Crystal; Symmetry; System; Method; Volume [Å³ per atom]; measured
SnFe₃; Fm-3m, no. 225; spin polarization neglected; PBE; 12.8; SnFe3 (P63/mmc): volume 13.98 Å³/atom (diffraction)
ordered Ge₀.₂₅Si₀.₇₅; P3m1, no. 156; -; PBE; 21.3; -